Q: What does HSE06 give for cubic NiO (remark: doubtful)?
A: The largest on-site spin moment is 1.739 Bohr magnetons.
Measurements on it find an ordered moment of 1.9 μB (rhombohedrally distorted rocksalt, antiferromagnetic, for Ni, 7.7 K, neutron powder diffraction).

Task: estimate the PBEsol result for Ba2Fe2O5 (P4/mmm) (↑↓↑↓ spin order).
Answer: largest on-site spin moment 3.252 Bohr magnetons and density of states within about 0.4 eV of the Fermi energy 0.359 states/eV per atom
In experiments on BaFeO2.5 (monoclinic vacancy-ordered perovskite, P21/c), the ordered moment is 3.8 μB (for Fe, 300 K, neutron powder diffraction).

Task: estimate the HSE06 result for CaFeAs2O6 (R3).
Answer: largest on-site spin moment 4.196 Bohr magnetons and median optical excitation energy 6.306 eV

Task: estimate the PBEsol result for VTe (Cmcm) (-2% (001) biaxial strain).
Answer: largest on-site spin moment 1.947 Bohr magnetons, total energy per atom referenced to zero strain 4.235 meV atom⁻¹ and mean biaxial stress (tension positive) -1.516 GPa

Q: What does HSE06 give for Sr3MnN3 (P63/m) (+1% (0001) biaxial strain, out-of-plane dimension fixed)?
A: The largest on-site spin moment is 1.846 Bohr magnetons.

Q: What does HISS give for Co2Te (Cmcm)?
A: The largest on-site spin moment is 2.221 Bohr magnetons.

Task: estimate the HSE06 result for V9O17 (P-1) (+1.5% biaxial strain in the (001) plane) (remark: doubtful: the cells may differ in a second way, such as a distortion that only some of them made, so their differences needn't come from the stated change).
Answer: largest on-site spin moment 1.421 Bohr magnetons

Q: What does LDA give for CrSCl (Pmmn) (+1% (001) biaxial strain, out-of-plane dimension fixed)?
A: The largest on-site spin moment is 2.724 Bohr magnetons, the MAE per atom (> 0 for easy axis) is -0.008 meV atom⁻¹, the magnetocrystalline anisotropy energy density (positive for an easy axis) is -0.062 MJ/m³ and the orbital magnetic moment μL of the most magnetic species is -0.031 Bohr magnetons.